How well do first-principles methods describe 6H-RbZnF3?

Volume
- calculated, DFT (r2SCAN): 14.42 Å³/atom
- experiment: 14.50 Å³/atom (diffraction)